## Mg2PbMnO6 in R3
r2SCAN+rVV10 results
maximum atom-resolved spin moment: 2.647 Bohr magnetons

## Mg15PdC8 in F-43m
PBEsol+SOC results
remark: doubtful
maximum atom-resolved spin moment: 0.048 Bohr magnetons

## Mg6Nb4O15F in Cm
r²SCAN results
maximum atom-resolved spin moment: 0.709 Bohr magnetons

## elpasolite Rb2NaCrF6
HLE16 results
maximum atom-resolved spin moment: 3.151 Bohr magnetons

## wolframite-type nickel tungstate
r2SCAN+rVV10 results
remark: not the ground state
maximum atom-resolved spin moment: 1.671 Bohr magnetons
experiment: ordered moment = 2.25 μB (single crystal, for Ni, single-crystal neutron diffraction)

## Ba3IrO6 in C2/m
sX-LDA results
maximum atom-resolved spin moment: 1.855 Bohr magnetons

## Sr2ScRuO6 in R-3
SOGGA results
remark: not the ground state; doubtful: the moment doesn't fit the electron count, so bands are partly filled on this k-mesh
maximum atom-resolved spin moment: 1.849 Bohr magnetons
experiment: Sr2ScRuO6 (P21/c): ordered moment = 1.97 μB (for Ru, 3 K, neutron powder diffraction)

## InCdTiCl6(11-20) surface in P312, 9.9 Å thick film
PBEsol results
maximum atom-resolved spin moment: 0.867 Bohr magnetons

## H2CoO2 in P-3m1, sheet, 1 layer
HSE06 results
maximum atom-resolved spin moment: 2.722 Bohr magnetons

## BeZnTe2 in Pmc2_1, neutral Zn-on-Te antisite (site 1 of 2), 32-atom simulation cell
DD-RSH-CAM results
remark: doubtful: the result may have an error that comes from the set-up or the analysis
maximum atom-resolved spin moment: 0.218 Bohr magnetons

## VNbO4 in Pbcn, (010) surface, 11.5 Å film
r²SCAN results
maximum atom-resolved spin moment: 1.523 Bohr magnetons

## Bi2FeAlO6 in R-3
MVS results
remark: not the ground state
maximum atom-resolved spin moment: 4.131 Bohr magnetons

## Ca2VO3 in C2/m
MS-PBEl results
maximum atom-resolved spin moment: 2.503 Bohr magnetons

## Ba2CaCr2O6 in I4/mmm
PBEsol results
maximum atom-resolved spin moment: 2.327 Bohr magnetons

## MnNiS4 in C2/m, nanosheet, 1-layer
r2SCAN+rVV10 results
maximum atom-resolved spin moment: 3.021 Bohr magnetons

## alpha″-Fe8N
HSE12 results
maximum atom-resolved spin moment: 3.023 Bohr magnetons
experiment: ordered moment = 2.8 μB (α'', powder, for Fe, 298 K, average over Fe sites, approximate, neutron diffraction)

## MnZnF4(010) surface in P2_1/c, 7.2 Å thick film
HSE06 results
remark: not the ground state
maximum atom-resolved spin moment: 4.656 Bohr magnetons

## Cs2MnBr6(111) surface in Fm-3m, 12.2 Å thick film
HSE06 results
maximum atom-resolved spin moment: 3.598 Bohr magnetons

## perovskite InCrO3
LDA+U results
remark: not the ground state
maximum atom-resolved spin moment: 2.795 Bohr magnetons
experiment: ordered moment = 2.5 μB (for Cr, 1.5 K, neutron powder diffraction)

## Ca3Cu2Zn2P4 in P-3m1, neutral Zn-on-P antisite (4-fold site), 44-atom simulation cell
r²SCAN results
maximum atom-resolved spin moment: 0.095 Bohr magnetons

## Rb2CoI4 in P2_1/m
WC results
maximum atom-resolved spin moment: 2.327 Bohr magnetons

## Ba2ScRuO6 in Fm-3m
r2SCAN+D3(BJ) results
remark: not the ground state
maximum atom-resolved spin moment: 1.736 Bohr magnetons
experiment: ordered moment = 2.04 μB (for Ru, 3 K, neutron powder diffraction)

## KSmPdO3 in C2/m, (100) surface, 6.3 Å film
HSE12 results
maximum atom-resolved spin moment: 4.920 Bohr magnetons

## Cr2TeO6, (001) slab, ~9 Å thick
LDA results
maximum atom-resolved spin moment: 2.738 Bohr magnetons

## vanadium diselenide in R3m
r2SCAN-L results
maximum atom-resolved spin moment: 1.036 Bohr magnetons

## PbMn2Cl6(10-11) surface in P-31m, 12.4 Å thick film
HSE06 results
maximum atom-resolved spin moment: 4.602 Bohr magnetons

## Cs4NiO4 in C2/m
r²SCAN results
maximum atom-resolved spin moment: 0.966 Bohr magnetons

## CoRhF6(11-20) surface in R-3, 7.4 Å thick film
HISS results
maximum atom-resolved spin moment: 3.355 Bohr magnetons

## cobalt(II) fluorosulfate in P-3, nanosheet, 1-layer
rVV10 results
maximum atom-resolved spin moment: 2.612 Bohr magnetons

## PbMn2Br6 in C2/m
HISS results
maximum atom-resolved spin moment: 4.696 Bohr magnetons

## BaTiNiAs2(100) surface in I-4m2, 12.0 Å thick film
MS1 results
maximum atom-resolved spin moment: 0.725 Bohr magnetons

## YTi2Ga2(100) surface in I4/mmm, 6.0 Å thick film
HISS results
maximum atom-resolved spin moment: 1.675 Bohr magnetons